First-principles data

LDA run on TaZrBaNaO6 (#216) (remark: without LO-TO splitting) finished: highest phonon wavenumber at q = 0 (without LO–TO splitting) = 894 1/cm
PBEsol run on Ti2NbZrSi4 (#47), at 2.5 GPa finished: density of electronic states g(E) within roughly 0.2 eV on either side of the Fermi level = 0.551 states/eV per atom
PBE run on IrNi2PtGe2Si2 (#6) finished: density of electronic states g(E) within roughly 0.2 eV on either side of the Fermi level = 0.263 states/eV per atom
PBE run on Ga2PAs (#160), R3m order with 12% unlike pairs finished: V/N = 22.3 A^3/atom
PBE run on InTe, atomically thin sheet, -1% biaxial strain in its plane finished: conduction band minimum below the vacuum level = 3.91 eV
HSEsol run on GeSiC2 (#160) finished: computed minimum direct band gap = 1.979 eV
PET-OMat-S (machine-learned potential) run on AlGa3N4 (#156), +2.4% biaxial strain in the (10-10) plane finished: strain energy = 14.95 meV atom⁻¹, mean in-plane stress σ∥ (positive = tensile) = 8.435 GPa
LDA run on TaTiBa2O6 (#123) finished: density of electronic states g(E) within roughly 0.2 eV on either side of the Fermi level = 0.229 states/eV per atom
LDA run on Pd3Pt3La2 (#115) finished: V/N = 17.6 A^3/atom
MACE-MPA-0 (machine-learned potential) run on Bi2Al2Cd (#65) (remark: without LO-TO splitting) finished: highest phonon wavenumber at q = 0 (without LO–TO splitting) = 227 1/cm
PBEsol run on wurtzite AlN, +2% uniaxial strain along [0001], other dimensions held finished: electron effective mass m* = 0.29 m_0
PBE run on GdCo2Si2 (I4/mmm), -2.4% uniaxial strain along [001] finished: magnetic moment per atom = 1.43 μ_B/atom
PBE run on anatase TiO2 (#141) finished: computed minimum direct band gap = 2.472 eV; vs experiment: smallest direct gap 3.5 eV (anatase)
PBEsol run on MoTiNbN3 (#38), -0.8% biaxial strain in the (001) plane finished: density of electronic states g(E) within roughly 0.2 eV on either side of the Fermi level = 0.144 states/eV per atom, strain energy = 3.467 meV atom⁻¹, mean in-plane stress σ∥ (positive = tensile) = -6.441 GPa
optB88-vdW run on Al2NP (R3m) finished: computed band gap = 0.00 eV
PBE run on GeSi3C (#160) finished: ΔEf = 0.37 eV/atom
r²SCAN run on SrZrO3 (P4mm) finished: V/N = 14.3 A^3/atom; vs experiment: SrZrO3 (Pnma): volume 13.79 Å³/atom (diffraction)
PBEsol run on Nb2ZnCdSe7 (#5) finished: crystal density = 5.214 g/cm^3, average distance from each atom to its closest neighbor = 2.416 Å, unit-cell parameter a = 7.786 Å, cell length b = 11.35 Å, lattice constant c = 6.665 Å, lattice parameter β (conventional cell) = 97.72 deg
PBE run on ZnSiO3 (#155), +2% biaxial strain in the (0001) plane finished: unit-cell parameter a = 5.070 Å, lattice constant c = 12.78 Å, crystal density = 4.955 g/cm^3, average distance from each atom to its closest neighbor = 1.869 Å, minimum first-shell distance around Si = 1.818 Å, distance from Si to its farthest first-shell neighbor = 1.872 Å; vs experiment: unstrained ZnSiO3 (ilmenite, R-3): density 5.253 g/cm³ (X-ray density, powder X-ray diffraction)
PBEsol run on ReMgSr2O6 (#225) finished: density of electronic states g(E) within roughly 0.2 eV on either side of the Fermi level = 0.395 states/eV per atom, spin polarisation of the electronic states near the Fermi level = 58.43 %, maximum local spin moment = 0.582 μB
r²SCAN run on Sn2TiZrS8, atomically thin sheet, +0.75% biaxial strain in its plane finished: computed minimum direct band gap = 1.297 eV
LDA run on Na2ClBr (#123) finished: V/N = 21.4 A^3/atom
rev-vdW-DF2 run on MoTaTi2Se8 (#25) finished: ΔEf = -0.88 eV/atom
PBEsol run on In3Sc2YN6 (#12) finished: unit-cell parameter a = 14.33 Å, cell length b = 3.295 Å, lattice constant c = 6.459 Å, crystal density = 6.812 g/cm^3, average distance from each atom to its closest neighbor = 2.265 Å, lattice parameter β (conventional cell) = 103.8 deg
HSE06@PBE run on SnTe, atomically thin sheet, +1.5% uniaxial strain in its plane, at right angles to a shortest lattice vector, other dimensions held (remark: doubtful: the k-points may have missed a band edge, or a crossing of bands) finished: computed minimum direct band gap = 0.965 eV
r²SCAN+rVV10 run on YBa2Cu3O7 (Pmmm), -1.5% biaxial strain in the (010) plane finished: density of electronic states g(E) within roughly 0.4 eV on either side of the Fermi level = 0.256 states/eV per atom
rev-vdW-DF2+U run on FeCoSc2O6 (#146) finished: computed band gap = 1.49 eV
GLLB-SC run on WMo3O12, sheet, -1% biaxial strain in its plane finished: electron effective mass m* = 0.57 m_0
PBE run on Cu2SrO2 (#141) (remark: without LO-TO splitting) finished: highest phonon wavenumber at q = 0 (without LO–TO splitting) = 579 1/cm
WC run on Co2FeMn (#99), -1% uniaxial strain along [100] (remark: doubtful) finished: V/N = 10.4 A^3/atom
PBE run on Bi2SnNiO8 (#12) finished: crystal density = 7.265 g/cm^3, average distance from each atom to its closest neighbor = 1.942 Å, unit-cell parameter a = 10.43 Å, cell length b = 5.257 Å, lattice constant c = 6.140 Å, lattice parameter β (conventional cell) = 100.8 deg
PBEsol run on Si2GeN4 (P21/m), +2.4% biaxial strain in the (100) plane (remark: doubtful) finished: strain energy = 16.49 meV atom⁻¹